## tetragonal CdZnGe₂P₄ (I-4)
HSE results
net magnetic moment: 0.00 μB per atom

## tetragonal MnCo₃Ga₄ (P4/mmm)
r²SCAN results
volume: 12.2 Å³ per atom

## tetragonal SrRuO(O₂)₂ (P4/mcc)
r2SCAN+U results
volume: 12.2 Å³ per atom

## wurtzite aluminum monophosphide (P6₃mc)
r2SCAN+rVV10 results
density: 2.35 g/cm³
energy above competing phases: -556 meV/atom
cohesive energy: 4.37 eV/atom
measured: AlP (F-43m): cohesive energy 4.31 eV per atom (with the zero-point energy taken out); AlP (cubic, F-43m): density 2.4 g/cm³ (300 K)

## In2WO6 (P321)
HSE results
calculated least direct gap: 4.24 eV

## tetragonal Mn₂PdZn₃ (P4/mmm)
r²SCAN results
largest atomic moment: 3.85 μB
magnetisation: 0.00 T
size of the spin polarisation at Fermi level: 0.00 %
lead of parallel spins over the best other order: -54 meV per magnetic atom

## triclinic AuRe₃Se₄ (P-1)
r2SCAN+rVV10 results
formation energy: -0.23 eV per atom

## Au2RuO5 (P1)
r²SCAN results
formation energy: -0.36 eV per atom

## triclinic CuGaMoO₅ (P-1)
r²SCAN results
calculated band gap: 0.24 eV

## trigonal Sc₂Au₄ZnAl (P-3m1), (10-13)-oriented surface
r²SCAN results
surface energy: 1.37 J/m²

## triclinic ZnAlPO (P1)
r2SCAN+rVV10 results
formation energy: -1.52 eV per atom

## BiMo2O7(O3) (P21/m)
r2SCAN+rVV10 results
volume: 14.1 Å³ per atom
measured: volume 14.95 Å³/atom (diffraction)

## rhombohedral Ti₃V₁₀O₁₆ (R-3m)
r2SCAN+U results
gain of the lowest order found, collinear or not, over the try's own: 5.9 meV per magnetic atom
gain of a non-collinear order with the crystal held: 13.6 meV per magnetic atom
angle between the nearest spins that lie on no one line: 123 °
gain of a non-collinear order over the lowest collinear one: 5.9 meV per magnetic atom
gain of a non-coplanar order over the lowest flat or collinear one: 2.5 meV per magnetic atom
lead of the lowest order, collinear or not, over parallel spins: 246 meV per magnetic atom

## orthorhombic SrW₅Si₃ (Pmma), without spin polarization
r²SCAN results
formation energy: -0.17 eV per atom

## rhombohedral Ta₂Ni₈Cu₂Zn₅Al₃ (R3m)
GGA-PBEsol results
density: 9.20 g/cm³
energy above competing phases: 32 meV/atom
states at Fermi level: 0.46 per eV per atom

## tetragonal triiron tetraoxide (I4₁/amd)
r2SCAN+U results
calculated band gap: 0.19 eV

## PmScSiO5 (P-1)
r²SCAN results
remark: 4f levels left out
calculated band gap: 4.83 eV

## chalcopyrite cadmium silicon diarsenide (I-42d), light: 638, lifetime: 1, gap: HSE06, bands: semilocal
AMSET (on r2SCAN's bands) results
mobility of electrons in the cell: 2405.2 cm²/(V s)
mobility of holes in the cell: 357.6 cm²/(V s)

## orthorhombic LaAuRuO₄ (Pmc2₁)
r2SCAN+U results
volume: 14.7 Å³ per atom

## BaThZr2ON4 (P4/mmm)
r²SCAN results
bulk modulus: 170 GPa

## monoclinic Mg₂Si₃Te₆S₂ (C2)
r2SCAN+rVV10 results
density: 3.65 g/cm³
energy above competing phases: 111 meV/atom
cohesive energy: 3.47 eV/atom

## RbSbO3 (R-3)
diffusion Monte Carlo on cohesion (with LDA's fixed nodes) results
cohesive energy by diffusion Monte Carlo: 4.20 eV per atom

## hexagonal KGd₄H₃Br₈ (P-6m2)
r²SCAN results
gain of a spin spiral over the lowest collinear order: 1.5 meV per magnetic atom
period of the spin spiral: 10 Å
angle from collinear of the spiral's nearest spins that turn: 60 °
twist of the spin spiral: 371 ° per nm

## tetragonal La₂Co₂S₅ (P-4m2)
r2SCAN+rVV10 results
formation energy: -1.56 eV per atom

## Ruddlesden-Popper Ba₂ZrO₄
r²SCAN results
volume: 16.9 Å³ per atom
measured: volume 17.16 Å³/atom (diffraction)

## monoclinic Sc₂Ge₂Te₅ (C2/m)
r2SCAN+rVV10 results
volume: 28.4 Å³ per atom

## triclinic B₁₇C₅ (P1)
r²SCAN results
volume: 7.1 Å³ per atom

## trigonal digallium monoxide (P-3m1)
r²SCAN results
net magnetic moment: 0.00 μB per atom

## CaCu3O4 (P2/m)
r2SCAN+U results
net magnetic moment: 0.00 μB per atom

## monoclinic SrAl₃Ge₂ (C2/m)
the learned potential PET-MAD, at its own relaxed structure and not DFT's results
volume in a learned potential, at its own relaxed structure: 21.96 Å³ per atom
formation energy in a learned potential, at its own relaxed structures: -0.370 eV per atom
energy above rivals in a learned potential, at its own relaxed structures: 49 meV per atom

## Sr3C4Te (Immm), (130) surface
r²SCAN results
surface energy: 0.34 J/m²

## orthorhombic Cd₆TeSe₅ (Pmm2)
r2SCAN+rVV10 results
shear modulus: 14 GPa
Young's modulus: 39 GPa